Calculated properties

AgHgSbSe3 (Cmc21) by r2SCAN+rVV10 => formation energy -0.16 eV per atom
palladium platinum chloride (PdPt₂Cl₆) (C2/m) by r2SCAN+rVV10 => theoretical band gap 0.70 eV
nickel iron oxide (Ni₃FeO₄) (Cmmm), transition: Néel by r2SCAN+U fit to orders, mean field => mean-field Néel temperature by the fit to orders 455 K
BiCuS2 (Cmc21) by HSE => theoretical band gap 1.33 eV; vs experimental value: BiCuS2 (Pnma): band gap = 1.65 eV (approximate value)
RbPt2S3 (R-3m) by r2SCAN+rVV10 => energy given off on taking up O2 4.79 eV per molecule, mass that the first step takes up as O2 5.6 %
Ti₂HfN₃Cl₃ (Pmmn) by r2SCAN+rVV10 => bulk modulus 48 GPa
Pt₃K₂Si₂S₈ (C2/m) by r2SCAN+rVV10 => formation energy -0.80 eV per atom
beryllium indium sulfide (BeIn₂S₄) (I4̄2m) by HSE => magnetic moment 0.00 μB per atom
Mn2IrPt (P4/mmm) by r²SCAN => density 14.58 g/cm³, cohesive energy 5.40 eV/atom, states at Fermi level 0.725 per eV per atom
ThFeNi₂Pt₂ intermetallic (Cm) by r²SCAN => largest atomic moment 3.10 μB, magnetisation 0.48 T, size of the spin polarisation at Fermi level 51 %, lead of parallel spins over the best other order 27 meV per magnetic atom
calcium nickel platinum oxide (CaNi₂PtO₆) (C2) by r²SCAN => density 6.11 g/cm³, cohesive energy 4.82 eV/atom
barium hexafluorosilicate (R3̄m) by r2SCAN0 => theoretical least direct gap 11.67 eV, density 4.50 g/cm³, energy above competing phases -173 meV/atom; vs experimental value: density = 4.29 g/cm³ (rhombohedral)
NeFeF3 (Pm-3m) by r2SCAN+U => formation energy -2.10 eV per atom
LaAuAl intermetallic (Imm2) by r²SCAN => formation energy -0.82 eV per atom
Ba4Fe4O9F2 (C2) by r²SCAN => formation energy -2.53 eV per atom
LaZn2 (Fd-3m) by GGA-PBE => formation energy -0.33 eV per atom; vs experimental value: LaZn2 (Imma): formation enthalpy = -101 kJ/mol (give or take 0.061, at 298 K, by solution calorimetry in tin)
strontium tetraborate (C2) by GGA-PBE => density 3.87 g/cm³, cohesive energy 6.63 eV/atom; vs experimental value: SrB4O7 (Pmn21): density = 4 g/cm³
Lu₂Pd₄ZnSn intermetallic (P4/mmm) by GGA-PBE => volume 18.3 Å³ per atom
MnNi₃ intermetallic (R3̄m) by r²SCAN => formation energy -0.18 eV per atom
silver manganese fluoride (Ag₃Mn₂F₇) (Amm2) by r2SCAN+U => largest atomic moment 4.22 μB, magnetisation 0.00 T, lead of parallel spins over the best other order -5 meV per magnetic atom
strontium zirconium chloride (Sr₂ZrCl₈) (C2/c) by r2SCAN+rVV10 => formation energy -2.54 eV per atom
cesium cobalt oxide (Cs₃Co₂O₅) (P2₁/m) by r2SCAN+U => theoretical band gap 1.38 eV
G-phase Ni₁₆Ta₆Si₇ by r²SCAN => magnetic moment 0.00 μB per atom
BaLa2Se4 (C2/m) by HSEsol => formation energy -2.26 eV per atom
lanthanum platinum phosphide (LaPtP) (I4₁md) by r²SCAN => volume 21.2 Å³ per atom
PdBi₂ intermetallic (Pa3̄) by r²SCAN => formation energy -0.19 eV per atom
iron rhodium oxide (Fe₃RhO₆) (Pna2₁) by r²SCAN => volume 10.7 Å³ per atom
RbBe2PS (I4mm), gap: G0W0, wavelength: 589, thickness: 500 by an independent-particle absorption spectrum (r2SCAN, shifted to G0W0's gap) => theoretical height of the onset of absorption above the band gap 0.82 eV, refractive index at 589 nm 2.28, birefringence at 589 nm 0.094
lithium thallium molybdenum fluoride (LiTl₂MoF₆) (Fm3̄m) by r2SCAN+U => theoretical band gap 3.50 eV
rubidium potassium lutetium bromide (Rb₂KLuBr₆) (Pc) by r2SCAN+rVV10 => magnetic moment 0.00 μB per atom
lithium yttrium nickel oxide (LiY₂NiO₆) (P2₁/c) by r²SCAN => formation energy -2.51 eV per atom
gallium chromium oxide (GaCr₃O₆) (R3) by GGA-PBE => magnetic moment 0.30 μB per atom